Calculated properties

Hg4Se3S (Pm); rev-vdW-DF2; onset of strong absorption (10 per μm): 1.938 eV; refractive index at 589 nm: 4.287; extinction coefficient at 589 nm: 0.821; refractive index at 193 nm: 0.974; extinction coefficient at 193 nm: 1.719
K2PtC6N6 (P-31m); r2SCAN meta-GGA; elastic constant C13: 15.44 GPa; elastic constant C33: 21.61 GPa; elastic constant C44: 11.53 GPa; Poisson's ratio (Hill average): 0.385; longitudinal speed of sound in a polycrystal: 3.076 km/s; transverse speed of sound in a polycrystal: 1.330 km/s
Pb4MnSe2Te3 (I4mm), +2.4% (001) biaxial strain; HSE06 hybrid DFT (remark: not the ground state); volume: 32.4 Å³ per atom
Mg3V2Se8 (R-3m); r2SCAN meta-GGA; formation energy: -0.75 eV per atom
CsCl-type AuY; DFT-LDA; volume: 21.6 Å³ per atom; vs experiment: volume 22.54 Å³/atom (diffraction)
AgZnSeH (R-3m); PET-OMAD-S (machine-learned potential); formation energy: -0.01 eV per atom
In4GaScN6 (P3), in the In4GaAlN6 lattice; DFT-LDA; calculated band gap: 0.97 eV
W8Pt (I4/mmm), pressure: 16 GPa; AM05; density of states within about 0.2 eV of the Fermi level: 0.792 states/eV per atom
Ba2TiSnO6 (Fm-3m), -0.75% (001) biaxial strain; SevenNet-l3i5 (machine-learned potential); energy relative to the unstrained cell: 1.408 meV/atom; mean in-plane stress, positive in tension: -2.196 GPa
Hf2CoIn (P4/mmm), collinear AFM, moments changing sign from one (110) plane to the next; HISS; calculated band gap: 0.00 eV
RuSe2 (P6_3/mmc); optB88-vdW; calculated band gap: 0.00 eV; vs experiment: RuSe2 (Pa-3): band gap 0.9 eV
CaCuAs (P6_3/mmc); DFT (PBEsol); formation energy: -0.83 eV per atom
In3P2As (I-4m2); r2SCAN meta-GGA; formation energy: -0.38 eV per atom
Ag2AlGaO4 (C2/m); DFT (PBEsol); volume: 11.4 Å³ per atom
chalcopyrite AgAlSe2; HSE06 hybrid DFT; lattice constant a: 6.007 Å; lattice constant c: 10.97 Å; density: 4.914 g/cm³; mean distance to the nearest neighbour: 2.466 Å; shortest distance from Se to its first shell of neighbours: 2.397 Å; longest distance from Se to its first shell of neighbours: 2.673 Å; vs experiment: a = 5.968 Å, density 5.07 g/cm³ (chalcopyrite, X-ray)
Dy3Ag3Si2Ge (P-62m); PET-OMat-S (machine-learned potential); volume: 20.4 Å³ per atom
Rb3NbO4 (I-42m), +4.5% biaxial strain in the (100) plane, other dimensions held; evGW0@r²SCAN; calculated band gap: 5.09 eV
CaCdPH (P6_3mc), +2% biaxial strain in (0001), no Poisson relaxation; HSE06 hybrid DFT (remark: doubtful: two programs disagree under PBEsol); hole mass (harmonic mean over directions): 0.867 m_e
Cr3GaC2 (P6_3/mmc); r2SCAN meta-GGA; density of states within about 0.4 eV of the Fermi level: 0.624 states/eV per atom; spin polarisation near the Fermi level: 45.66 %; largest spin moment on one atom: 1.934 μB
MgCdSe2 (P3m1); DFT-LDA; volume: 26.8 Å³ per atom
BaSr2FeO5 (Immm), FM spin arrangement; DFT (PBEsol) (remark: doubtful: the k-mesh, or the interpolation on it, may be too coarse); largest spin moment on one atom: 2.327 μB
MgSc2SiO6 (R-3); MACE-MPA-0 (machine-learned potential); formation energy: -3.20 eV per atom
CsRbCu2F6 (I422), pressure: 4 GPa; r²SCAN+SOC; volume: 13.9 Å³ per atom
CsPdO6Br (P312), +0.75% (11-20) biaxial strain; HSE06 hybrid DFT; volume: 16.5 Å³ per atom